compound & symmetry & system & experiment & method & remark & E$_f$ [eV atom⁻¹] \\
\hline
Zr$_2$Ti$_2$VN$_5$ & Imm2 & - & - & r2SCAN & doubtful: it includes the strain energy of another functional's geometry & -1.74 \\
CuZr2 & I4/mmm & - & formation enthalpy -32.85 kJ/mol (high-temperature calorimetry) & LDA & doubtful: it includes the strain energy of another functional's geometry & -0.12 \\
MgSnO$_2$ & P2$_1$/m & - & - & PBEsol & - & -1.89 \\
Nb$_3$Mo$_4$ & C2/m & - & - & PBE & - & -0.11 \\
Au$_3$CuSn$_4$ & P$\bar{3}$m1 & - & - & MACE-MPA-0 (machine-learned potential) & - & -0.15 \\
PbSnSSe & R3m & - & - & MACE-MPA-0 (machine-learned potential) & - & -0.48 \\
AgTe2Se & I4/mmm & - & - & revPBE+D3(BJ) & - & -0.02 \\
CaMg$_9$Co$_2$ & P6/mmm & - & - & r2SCAN & doubtful: it includes the strain energy of another functional's geometry & 0.15 \\
KI & Fm-3m & - & formation enthalpy -327.9 kJ/mol (compiled standard enthalpy) & PBE & - & -1.59 \\
alpha-germanium monosulfide & - & - & formation enthalpy -69 kJ/mol, or -0.358 eV/atom (orthorhombic) & MACE-MPA-0 (machine-learned potential) & doubtful: it includes the strain energy of another functional's geometry & -0.26 \\
bulk Janus 3R-MoSSe & - & two-dimensional structure, 1 layer & - & PET-OMAD-S (machine-learned potential) & doubtful: it includes the strain energy of another functional's geometry & -0.83 \\
K$_2$HgAs & P6$_3$/mmc & - & - & PBEsol & - & -0.24 \\